FeTe (P63/mmc): theory against experiment

### Lattice constant a
| source | value | notes |
|---|---|---|
| DFT-r2SCAN | 4.258 Å | calculated |
| expt. | 3.8 Å | NiAs type, 298 K |

### Lattice constant c
| source | value | notes |
|---|---|---|
| DFT-r2SCAN | 5.097 Å | calculated |
| expt. | 5.65 Å | NiAs type, composition may deviate from nominal |

### Volume
| source | value | notes |
|---|---|---|
| MACE-MPA-0 (machine-learned potential) | 18.5 Å³/atom | calculated |
| PET-OMat-S (machine-learned potential) | 19.06 Å³/atom | calculated |
| optB86b-vdW | 17.97 Å³/atom | calculated |
| SevenNet-l3i5 (machine-learned potential) | 18.48 Å³/atom | calculated |
| rSCAN | 19.85 Å³/atom | calculated |
| AM05 | 17.12 Å³/atom | calculated |
| LAK | 21.73 Å³/atom | calculated |
| DFT-PBEsol | 17.29 Å³/atom | calculated |
| WC | 18.76 Å³/atom | calculated |
| OFR2 | 17.95 Å³/atom | calculated |
| MS-PBEl | 17.85 Å³/atom | calculated |
| DFT-r2SCAN | 20.02 Å³/atom | calculated |
| SevenNet-0 (machine-learned potential) | 18.3 Å³/atom | calculated |
| r2SCAN+rVV10 | 19.53 Å³/atom | calculated |
| expt. | 17.67 Å³/atom | diffraction |